First-principles data

Within DFT-LDA, a neutral germanium vacancy defect (VGe) (site 1 of 2) in 4H-germanium carbide (32-atom simulation cell, -2% equibiaxial strain parallel to (0001)) (remark: doubtful) is found to have a total spin magnetic moment of the cell of 0.435 μB and a maximum atom-resolved spin moment of 0.159 μB.
Mg3SnPb2S3Se3 (Cm, No. 8) was studied in PET-OMat-S (machine-learned potential), where its polycrystalline shear modulus in the Voigt-Reuss-Hill approximation equals 27.53 GPa, its Young's modulus (Voigt–Reuss–Hill average) equals 69.95 GPa, its highest Gamma-point phonon wavenumber of the calculated cell equals 230.3 cm⁻¹ and its ΔE_mix vs. R3m MgPbSSe and R3m MgSnSSe equals 0.216 meV/atom.
scandium monosulfide (Immm, No. 71) was studied in DFT (PBEsol), where its average volume per atom equals 17.1 Å^3/atom. In experiments on ScS (Fm-3m), the volume is 17.23 Å³/atom (diffraction).
Within AM05, the (010) surface of TiTaSi4 (Amm2) (3.6 Å film) (remark: doubtful: it includes the strain energy of another functional's geometry) is found to have a surface energy σ of 2.34 J/m2.
Within DFT (PBEsol), a neutral carbon interstitial (C_i) in TaNbN (P3m1, No. 156) (27 atoms per supercell, pure elements as reference) is found to have an E_f of 0.01 eV.
A (110) slab of sinoite (disilicon dinitride oxide) (4.7-Å-thick slab) was studied in DFT (PBEsol), where its surface energy σ equals 1.89 J/m2.
A neutral molybdenum-on-hafnium antisite defect (MoHf) in HfMo2 (Fd-3m, No. 227) (24 atoms per supercell) was studied in r2SCAN meta-GGA, where its mean density of states in a window of roughly ±0.4 eV centred on E_F equals 0.587 states/eV per atom.
Within DFT (PBEsol), a (111) slab of γ′-TaCo3 (8.3-Å-thick slab) is found to have a calculated VBM–CBM gap of 0.00 eV.
ordered Sn0.5Si0.5O2 (C222_1, No. 20) was studied in PBE+D3(BJ) (remark: doubtful: it relaxed to a cell whose proportions differ from the given one's by over 8%), where its average volume per atom equals 14.2 Å^3/atom.
Within DFT (PBEsol), TiPtCuAl3 (Amm2) is found to have a unit-cell parameter a of 3.896 angstrom, a lattice parameter b of 3.687 angstrom, a c of 11.99 angstrom, a theoretical density of 7.470 g/cm3, a mean nearest-neighbour distance of 2.672 angstrom and a closest atom–atom distance of 2.652 angstrom.
Within DFT (PBE), a neutral C vacancy (next to 2 Nb and 4 Ta) in Ta3NbC3Si (Immm) (32-atom cell) is found to have a mean density of states in a window of roughly ±0.4 eV centred on E_F of 0.460 states/eV per atom.
Within MS2, Ba2TiTaO6 (P4/mmm, No. 123) is found to have a calculated VBM–CBM gap of 0.00 eV.
A neutral I vacancy in SbSeI (Pnma) (24-atom cell, from the pure elements) was studied in PBE+D3(BJ), where its E_f equals 2.27 eV.
A (001) slab of ZnBi (Pbca, No. 61) (8.3-Å-thick slab) was studied in DFT-LDA, where its EA equals 4.20 eV.
Within MACE-MPA-0 (machine-learned potential), the (010) surface of PdNiGe2 (P21/m) (5.2 Å film) is found to have a surface energy σ of 1.15 J/m2.
Carbon replacing nitrogen (CN) in dicalcium nitride (R-3m, No. 166) (25% C doping) was studied in r2SCAN meta-GGA, where its mean density of states in a window of roughly ±0.4 eV centred on E_F equals 0.368 states/eV per atom.
Within MACE-MPA-0+D3(BJ) (machine-learned potential), Ti2N2O (Cmc2_1, No. 36) is found to have an average volume per atom of 16.0 Å^3/atom.
A (100) slab of TiBrCl (P4/nmm, No. 129) (9.2-Å-thick slab) was studied in DFT (PBE), where its maximum atom-resolved spin moment equals 1.470 μB.
A neutral titanium-on-molybdenum antisite defect (TiMo) (site 3 of 3) in TiMo3CN3 (P3m1, No. 156) (32 atoms per supercell, pure elements as reference) was studied in PET-OMat-S (machine-learned potential), where its E_f equals -1.74 eV.
Within DFT (PBE), a neutral indium vacancy defect (VIn) in ordered In0.5Al0.5P0.5As0.5 (R3m, No. 160) (28 atoms per supercell) (remark: doubtful: the moment doesn't fit the electron count, so bands are partly filled on this k-mesh) is found to have a total spin magnetic moment of the cell of 0.780 μB and a maximum atom-resolved spin moment of 0.218 μB.
NbAsP (C2/m, No. 12) was studied in PET-OMAD-S (machine-learned potential), where its average volume per atom equals 16.6 Å^3/atom.
Bismuth replacing sulfur (BiS) (site 4 of 8) in ordered Cd0.25Zn0.75S (P3m1, No. 156) (4.17% Bi doping) was studied in r2SCAN meta-GGA (remark: doubtful: the moment doesn't fit the electron count, so bands are partly filled on this k-mesh), where its total spin magnetic moment of the cell equals 0.751 μB and its maximum atom-resolved spin moment equals 0.319 μB.
Selenium replacing chlorine (SeCl) in CdCl2-type nickel chloride (R-3m, No. 166) (4.17% Se-doped, under -4.5% (0001) epitaxial strain) was studied in PBE+D3(BJ), where its total spin magnetic moment of the cell equals 23 μB and its maximum atom-resolved spin moment equals 1.421 μB.
Within DFT (PBE), niobium indium carbide MAX phase is found to have a mean density of states in a window of roughly ±0.4 eV centred on E_F of 0.455 states/eV per atom.
A (100) slab of Nb3B2 (P4/mbm, No. 127) (12.3-Å-thick slab) was studied in DFT (PBE) (remark: doubtful: it includes the strain energy of another functional's geometry), where its surface energy σ equals 3.28 J/m2.
Within PET-OMat-S (machine-learned potential), Rh2CoNi2Al5 (C2/m, No. 12) is found to have a polycrystalline shear modulus in the Voigt-Reuss-Hill approximation of 53.78 GPa, a Young's modulus (Voigt–Reuss–Hill average) of 145.9 GPa, a ν_VRH of 0.357, a polycrystalline longitudinal sound velocity of 5.967 km/s, a shear sound speed (polycrystalline) of 2.815 km/s and an elastic Debye temperature θ_D of 404.8 K.
Within DFT (PBEsol), zinc-blende gallium arsenide is found to have a polycrystalline longitudinal sound velocity of 4.785 km/s, a shear sound speed (polycrystalline) of 2.759 km/s and an elastic Debye temperature θ_D of 320.0 K. Measurements on it find a longitudinal speed of sound of 5.24 km/s, a transverse speed of sound of 3.35 km/s (300 K) and a Debye temperature of 358 K (single crystal, 200 K, calorimetric).
Within DFT (PBEsol), gallium replacing aluminum (GaAl) (site 3 of 3) in zirconium trialuminide (C2/m, No. 12) (site fraction 1/24) is found to have a substitution energy E_sub of -0.12 eV.
A neutral copper interstitial (Cu_i) in ordered Ge0.25Si0.75O2 (C2, No. 5) (24 atoms per supercell) was studied in r2SCAN meta-GGA, where its largest displacement of a host atom equals 0.867 angstrom.
Within DFT-LDA, Sc3Ga2N5 (R-3m) is found to have an E_form of -1.48 eV atom⁻¹.
Sn substituting for As in Ga3NPAs (P3m1) (1 in 4) was studied in DFT (PBEsol), where its substitution energy E_sub equals 1.43 eV.
Within DFT (PBE), a (110) slab of ordered Ba0.5Sr0.5FCl (Imma, No. 74) (4.3-Å-thick slab) is found to have a surface energy σ of 0.23 J/m2.